Computed values

Formula, Symmetry, System, Functional, Remark, Result, expt.
TaRhGe(210), "Pnma, #62", -, RPBE, -, adsorption energy of CO by RPBE -1.398 eV, -
Sr16MnCr7Sb8O48, I4/m, -, r2SCAN+U, -, density 6.03 g/cm³; energy above competing phases 2 meV/atom, -
Mg3Hg2Se5, C2, (001) surface, r2SCAN+rVV10, -, surface energy 0.6 J/m², -
SrY7Mo8F48, R-3, -, DFT (r2SCAN), the magnetic order is undecided, largest atomic moment 1.72 μB; magnetisation 0.00 T; size of the spin polarisation at Fermi level 37 %; lead of parallel spins over the best other order -1 meV per magnetic atom, -
Si2(CN2)N2, "C2, #5", no spin, DFT (r2SCAN), -, calculated band gap 5.1 eV, -
HfTi2C2, "R-3m, #166", -, DFT-PBEsol, -, bulk modulus 159 GPa, -
Gd2Co7B3(10-12), "P6/mmm, #191", -, DFT (r2SCAN), -, surface energy 2.2 J/m², -
TiIrGe, "Pnma, #62", no spin, DFT (r2SCAN), -, formation energy -0.8 eV per atom, -
SrAgHf7O16, "P1, #1", -, DFT (r2SCAN), -, density 9.01 g/cm³; energy above competing phases 59 meV/atom; cohesive energy 7.21 eV/atom, -
Ti3Ge, "I-4, #82", -, DFT (LDA), -, magnetic moment 0.0 μB per atom, -
hexagonal close-packed elemental magnesium(11-20), -, -, DFT (r2SCAN), -, surface energy 0.8 J/m², Mg (P63/mmc): mean surface energy 0.79 J/m²
Zn5Al2S8, "I-4m2, #119", -, DD-r2SCANH with spin-orbit coupling, -, excess of the least direct gap over the band gap by DD-r2SCANH 0.00 eV, -
layered perovskite distrontium titanate, -, -, hybrid DFT (HSE06), -, calculated band gap 3.5 eV, "band gap 3.25 eV (powder, photoelectrochemical photocurrent spectrum)"
perovskite SrBiO3, -, "neutral vacancy on the bismuth sublattice, Bi-rich", DFT (r2SCAN), -, formation energy 4.0 eV, -
Mo2SeS3, "P3m1, #156", -, DD-r2SCANH with spin-orbit coupling, -, calculated band gap 1.1 eV, "Mo2SeS3 (alloy, P63/mmc): optical gap 1.79 eV (1 layer, photoluminescence)"
IrSb2C3O3F13, "P-1, #2", -, r2SCAN+rVV10, -, density 3.86 g/cm³; energy above competing phases 104 meV/atom; cohesive energy 4.47 eV/atom, -
CaPtAl, Pnma, (112) surface, DFT (r2SCAN), -, work function 3.4 eV, -
ScPd5Sn(101), "P4/mmm, #123", -, DFT (r2SCAN), -, surface energy 1.6 J/m², -
TiTa2N(110), "P4/nmm, #129", -, DFT (r2SCAN), -, work function 4.2 eV, -
YNiSn, Pnma, "(201) surface, no spin", DFT (r2SCAN), -, surface energy 1.3 J/m², -
NaU3O8, P-62m, -, DFT (r2SCAN), -, largest atomic moment 0.89 μB; magnetisation 0.00 T; lead of parallel spins over the best other order -12 meV per magnetic atom, -
Sb3AsS6, "Pmc21, #26", -, r2SCAN+D4, -, formation energy -0.3 eV per atom, -
Cu24CrSn3W4S32, I-42m, -, DFT (r2SCAN), the magnetic order is undecided, magnetic moment 0.0 μB per atom, -
Ba4Pt3O9, "P1, #1", -, derived from a search for surface states (r2SCAN), may differ on a face or cut of like energy; a learned potential puts a cut that couldn't be used 0.39 J/m² lower, share of the crystal's semilocal gap that the face keeps 0.00 %, -
TlY3N2, P63/mmc, (10-10) surface, DFT (r2SCAN), -, work function 2.9 eV, -
Ca8La8CdCo7Nb8O48, "P1, #1", -, r2SCAN+U, -, formation energy -3.0 eV per atom, -
Cd2GeS4, "I-42m, #121", -, DFT (r2SCAN), -, shear modulus 14 GPa; Young's modulus 37 GPa, -
Zr2TcFe3, "P63/mmc, #194", -, DFT (r2SCAN), -, density 8.07 g/cm³; energy above competing phases 23 meV/atom; cohesive energy 5.49 eV/atom; states at Fermi level 0.36 per eV per atom, -
Zn4TeS3(110), "P-43m, #215", -, band alignment in G0W0 (on r2SCAN's bands), -, ionisation energy by G0W0 at the most stable face 6.81 eV; electron affinity by G0W0 4.16 eV, -
NdCu9Sn4, I4/mcm, (001) surface, RPBE, -, adsorption energy of H by RPBE -0.13 eV; adsorption energy of O by RPBE 0.06 eV; adsorption energy of H less that of O by RPBE -0.19 eV, -
AgCuZnSiTe4, "I-4, #82", -, "an optimally tuned hybrid (PBE-based, with a spin-orbit correction)", -, "calculated excess of the least direct gap over the band gap, by the optimally tuned hybrid 0.00 eV", -
Ruddlesden-Popper Ba2ZrO4, I4/mmm, interstitial Fe, DFT (r2SCAN), -, binding energy of one added Fe atom -4.29 eV; volume that one added Fe atom takes up 13.0 Å³; change of the cell's net moment with one Fe atom added 2 μB, -